Simulation summary

* ScInS3, sheet: PBE (remark: without LO-TO splitting) highest zone-center phonon 382 cm-1
* trigonal LuInGa₂O₆ (lutetium indium gallium oxide) [P-3m1], (0001) in-plane biaxial strain of -1%: PET-OMat-S (machine-learned potential) (remark: without LO-TO splitting) highest zone-center phonon 656 cm-1
* cubic TaSi (tantalum silicide) [Fm-3m]: MACE-MPA-0 (machine-learned potential) (remark: without LO-TO splitting) highest zone-center phonon 301 cm-1
* ZnTi2P2Cl2 [Cm]: PET-OMat-S (machine-learned potential) (remark: without LO-TO splitting) highest zone-center phonon 382 cm-1
* monoclinic In₂GaAlO₆ (indium gallium aluminum oxide) [Cm]: MACE-MPA-0 (machine-learned potential) (remark: without LO-TO splitting) highest zone-center phonon 687 cm-1
* trigonal PtNi₂Si₆ (platinum nickel silicide) [P-3m1]: SevenNet-0 (machine-learned potential) (remark: without LO-TO splitting) highest zone-center phonon 362 cm-1
* cubic barium zirconate, -2.4% uniaxial deformation along [111]: PBEsol (remark: without LO-TO splitting) highest zone-center phonon 519 cm-1 [measured: unstrained BaZrO3 (cubic perovskite, Pm-3m): highest zone-centre phonon = 520 cm⁻¹ (ceramic, IR spectroscopy)]
* half-Heusler HfNiSi, (001) in-plane biaxial strain of -1.5%: PET-OMat-S (machine-learned potential) (remark: without LO-TO splitting) highest zone-center phonon 325 cm-1
* hcp Re [P63/mmc], +1.5% biaxial strain in the (0001) plane, other dimensions held: PBEsol (remark: without LO-TO splitting) highest zone-center phonon 110 cm-1
* orthorhombic FeIP [Pmn2₁], -2% uniaxial deformation along [010]: revPBE (remark: without LO-TO splitting) highest zone-center phonon 385 cm-1
* fluorite-type strontium fluoride: rSCAN (remark: doubtful; without LO-TO splitting) highest zone-center phonon 292 cm-1 [measured: highest zone-centre phonon = 383 cm⁻¹ (fluorite, 300 K)]
* hexagonal close-packed platinum, (0001) in-plane biaxial strain of +1.5%: EAM (force field) (remark: without LO-TO splitting) highest zone-center phonon 142 cm-1